{"formula": "PrIrGe", "sg": "Pnma", "xc": "HSE12s", "magnetic moment [μB per atom]": 0.67}
{"formula": "CdZn3STe3", "sg": "Pmm2", "xc": "DD-RSH-CAM", "calculated widest gap near the Fermi level [eV]": 1.729, "calculated gap between filled and empty levels [eV]": 1.729}
{"formula": "CaMgSb2", "case": "(100)-oriented film, approximately 9 Å in thickness, {100}-oriented in the parent tetragonal frame, zinc in place of the outermost magnesium", "xc": "r²SCAN", "electron affinity [eV]": 4.00}
{"formula": "Ti5V3Al2N6", "sg": "P3m1", "case": "Mn-for-vanadium substitution (Mn_V) (site 1 of 3), with 11.1% manganese", "xc": "r²SCAN", "remark": "doubtful: the cells may be in different spin or electronic states, so their differences needn't come from the stated change", "density of states within about 0.4 eV of the Fermi level [states/eV per atom]": 0.454}
{"formula": "CrAuF6", "sg": "R-3", "case": "neutral F self-interstitial (F_i), 32 atoms/cell", "xc": "r²SCAN", "remark": "doubtful: the moment doesn't fit the electron count, so bands are partly filled on this k-mesh", "net spin moment of the cell [μB]": 8.784, "largest spin moment on one atom [μB]": 2.355}
{"formula": "NaMgCuF6", "sg": "P312", "xc": "r2SCAN+rVV10", "formation energy [eV per atom]": -2.74}
{"formula": "Sn2TiS4Se2", "sg": "C2/m", "xc": "r2SCAN+D3(BJ)", "volume [Å³ per atom]": 23.0}
{"formula": "TaRh4Al5", "sg": "P4/mmm", "case": "(110) surface, 6.2 Å film", "xc": "optB88-vdW", "calculated band gap [eV]": 0.00}
{"formula": "Mo3RuCN", "sg": "C2", "xc": "r²SCAN", "density of states within about 0.4 eV of the Fermi level [states/eV per atom]": 0.633}
{"formula": "TaMnNi6", "sg": "P4/mmm", "xc": "LDA", "magnetic moment [μB per atom]": 0.54}
{"formula": "Cr2Ta2C3", "sg": "C2/m", "case": "(001) surface, 9.7 Å thin film", "xc": "r²SCAN", "density of states within about 0.2 eV of the Fermi level [states/eV per atom]": 0.471, "spin polarisation near the Fermi level [%]": 31.85, "largest spin moment on one atom [μB]": 2.945}
{"formula": "HfZrBi", "sg": "I4mm", "xc": "HSEsol+SOC", "density of states within about 0.2 eV of the Fermi level [states/eV per atom]": 0.756, "mean Fermi velocity [10⁵ m/s]": 3.002}
{"formula": "Y3Rh8Ga", "sg": "Cm", "case": "neutral vacancy on the Rh sublattice (V_Rh) (site 1 of 4), relative to the pure elements, supercell of 36 atoms", "xc": "r²SCAN", "remark": "doubtful: it includes the strain energy of another functional's geometry", "formation energy [eV]": 1.06}
{"formula": "SrTiPt2Al", "sg": "I-4m2", "case": "Sn substituting for Al, 1 in 5", "xc": "r²SCAN", "substitution energy [eV]": 0.57}
{"formula": "EuAuAs", "sg": "P63/mmc", "xc": "HISS", "calculated band gap [eV]": 0.00, "lab value": "band gap 0 eV (metallic, no gap)"}
{"formula": "Mg5Zr4", "sg": "I4/mmm", "case": "(100) surface, 9.8 Å film", "xc": "r2SCAN+SOC", "remark": "doubtful", "density of states within about 0.2 eV of the Fermi level [states/eV per atom]": 0.661}
{"formula": "KRhTe2", "sg": "P-3m1", "case": "Ir-for-Rh substitution (Ir_Rh), substitution level 1/9", "xc": "PBEsol", "substitution energy [eV]": 0.43}
{"formula": "CuZnAs", "sg": "P63mc", "xc": "HSE06", "remark": "doubtful", "calculated band gap [eV]": 0.21}
{"formula": "La8Al2Ge", "sg": "C2/m", "xc": "LDA", "calculated band gap [eV]": 0.00}
{"formula": "TiNi3Ge2", "sg": "P63/mmc", "case": "Sn substituting for Ge, 1 in 12", "xc": "TM", "remark": "doubtful: it includes the strain energy of another functional's geometry", "substitution energy [eV]": 0.70}
{"formula": "MgPd2Zn", "sg": "I4/mmm", "case": "neutral vacancy on the Pd sublattice (V_Pd), 32 atoms/cell", "xc": "LDA", "density of states within about 0.4 eV of the Fermi level [states/eV per atom]": 0.284}
{"formula": "Ta4SeS11", "sg": "Pm", "xc": "r2SCAN+D3(BJ)", "volume [Å³ per atom]": 18.9}
{"formula": "Nb4TeS7", "sg": "P3m1", "xc": "vdW-DF3-opt2", "remark": "doubtful: it includes the strain energy of another functional's geometry", "energy of mixing from NbTe2 and NbS2 in the P-3m1 structure [meV/atom]": 6.853}
{"formula": "BaCaF2", "sg": "R-3m", "case": "(10-10) surface, 5.0 Å thin film", "xc": "r2SCAN+SOC", "remark": "doubtful", "work function [eV]": 2.61}
{"formula": "ScMnRuSi2", "sg": "I-4m2", "xc": "r²SCAN", "elastic constant C13 [GPa]": 103.5, "elastic constant C33 [GPa]": 267.3, "elastic constant C44 [GPa]": 82.00, "largest spin moment on one atom [μB]": 3.053, "Poisson's ratio (Hill average)": 0.284, "longitudinal speed of sound in a polycrystal [km/s]": 6.774}
{"formula": "LaAgGa6", "sg": "P4/mmm", "case": "neutral Ag vacancy, 32-atom cell", "xc": "r²SCAN", "mean outward shift of the defect site's first shell of neighbours [Å]": -0.212, "largest shift of a host atom [Å]": 0.215}
{"formula": "Hg2Zn5Se2Te5", "sg": "P1", "case": "neutral vacancy on the Zn sublattice (V_Zn) (site 5 of 5), relative to the pure elements, supercell of 28 atoms", "xc": "HSE06", "remark": "doubtful: it includes the strain energy of another functional's geometry", "formation energy [eV]": 3.20}
{"formula": "Ti2Pt2CoCu3", "sg": "Pm", "xc": "HSE12s", "calculated band gap [eV]": 0.00}
{"formula": "ZrRhAs", "sg": "F-43m", "case": "(110) surface, 10.7 Å thin film", "xc": "r2SCAN+rVV10", "remark": "doubtful: it includes the strain energy of another functional's geometry", "surface energy [J/m²]": 2.04}
{"formula": "Ti3Zn2O", "sg": "P4132", "case": "(001) surface, 8.4 Å thin film", "xc": "r²SCAN", "mean distance to the nearest neighbour [Å]": 2.177, "distance between the film's outermost nuclei [Å]": 7.651, "shortest distance between two atoms [Å]": 1.904}
{"formula": "Sr2AuZn5", "sg": "P21/m", "xc": "PBEsol", "density of states within about 0.4 eV of the Fermi level [states/eV per atom]": 0.513}
{"formula": "Ba2YS3", "sg": "C2/m", "xc": "r²SCAN", "shortest distance between two atoms [Å]": 2.831}